Calculated properties

Q: What does r2SCAN give for Ag3In2 [P-3m1, No. 164]?
A: The V/N is 21.1 Å3/atom.

Q: What does DD-r²SCANH with spin-orbit coupling give for ordered Ta0.5Nb0.5O2 [I41/a, No. 88]?
A: The calculated E_g is 1.27 eV.

Q: What does r2SCAN give for B11Ta8 (123) [Imm2, No. 44]?
A: The specific surface energy is 2.99 J m-2.

Task: estimate the r²SCAN+U result for Cu3F7Na [C2/c, No. 15].
Answer: shear modulus 31 GPa and Young modulus 81 GPa

Q: What does r2SCAN give for CNTi2 [R-3m, No. 166]?
A: The shear modulus is 209 GPa and the Young modulus is 502 GPa.
When CNTi2 (alloy, Fm-3m) is measured, the Young's modulus is 430 GPa (sound velocity).

Q: What does r2SCAN give for Co3FeGe (11-20) [R3m, No. 160]?
A: The specific surface energy is 1.93 J m-2.

Task: estimate the r²SCAN+U with the gap of HSE06, with independent particles result for monoclinic Gd2MoO6.
Answer: k (film, λ = 365 nm) 0.00 and n (film, λ = 365 nm) 2.38

Q: What does the Bethe-Salpeter equation (on r²SCAN's bands, from G0W0's gap) give for Dy2O3 [Ia-3, No. 206] (remark: 4f levels left out)?
A: The calculated first bright exciton energy (based on the G0W0 gap) is 5.72 eV.